Calculated properties

Compound & Symmetry & System & Theory & Result & experiment \\
\hline
ruthenium tungsten oxide RuWO5 & Amm2 & - & r²SCAN & lattice constant a 3.740 Å; lattice constant b 3.911 Å; lattice constant c 12.36 Å; density 6.702 g/cm³; mean distance to the nearest neighbour 1.880 Å; shortest distance from Ru to its first shell of neighbours 1.870 Å & - \\
indium gallium germanide InGaGe & P6_3/mmc & - & GGA-PBEsol & volume 22.0 Å³ per atom & - \\
tungsten tantalum sulfide WTaS4 & P2_1/m & pressurized to 6 GPa & PBE+D3(BJ) & volume 16.8 Å³ per atom & - \\
SSeTi & P3m1 & - & DFT-LDA & density of states within about 0.2 eV of the Fermi level 0.261 states/eV per atom; mean Fermi velocity 3.923 10⁵ m/s & - \\
ordered In0.5Ga0.5S & P6_3mc & ε_biax = +3% in the (0001) plane, all other strains zero & r2SCAN+D3(BJ) & mean distance to the nearest neighbour 2.460 Å; shortest distance from S to its first shell of neighbours 2.408 Å; longest distance from S to its first shell of neighbours 2.512 Å & - \\
Al3As3BSb & Ima2 & - & SevenNet-0 (machine-learned potential) & bulk modulus 70 GPa & - \\
palladium tantalum niobium sulfide PdTaNbS6 & Cm & - & vdW-DF2 & calculated band gap 0.00 eV & - \\
TiCrO4 & Pmn21 & +0.75% shear strain between [010] and [001] & HSE & largest spin moment on one atom 1.736 μB & - \\
cubic calcium zirconium trioxide & - & initial space group: Pm-3m & GGA-PBE & formation energy -3.15 eV per atom & CaZrO3 (Pnma): formation enthalpy -1776 kJ/mol, or -3.682 eV/atom (powder, 298.15 K, hydrofluoric acid solution calorimetry) \\
ordered In0.5Al0.5As & F-43m & same cell size and shape as InAlP2 & PBE0 & calculated smallest direct gap 2.260 eV & - \\
hafnium platinum sulfide HfPtS4 & P2/m & (100) plane strained biaxially by -2.4% & r2SCAN+rVV10 & volume 20.0 Å³ per atom & - \\
strontium titanium tin oxide Sr2TiSnO6 & I4/m & +2% uniaxial strain parallel to [001] & GGA-PBE & mean electron effective mass 0.56 electron masses & - \\
CdCu2Se4Si & I-4 & - & GGA-PBEsol & lattice constant a 5.608 Å; lattice constant c 11.24 Å; density 5.480 g/cm³; mean distance to the nearest neighbour 2.379 Å & - \\
Cu7Zn intermetallic & P2/m & - & MACE-MPA-0 (machine-learned potential) & volume 12.3 Å³ per atom & - \\
Cl12Cs4GeHf & R-3m & - & PET-OMat-S (machine-learned potential) & formation energy -1.92 eV per atom & - \\
wolframite-type nickel tungsten oxide & - & (001) plane strained biaxially by -1.5% & r²SCAN & longest distance from Ni to its first shell of neighbours 2.031 Å; strain normal to the (001) plane 1.155 % & - \\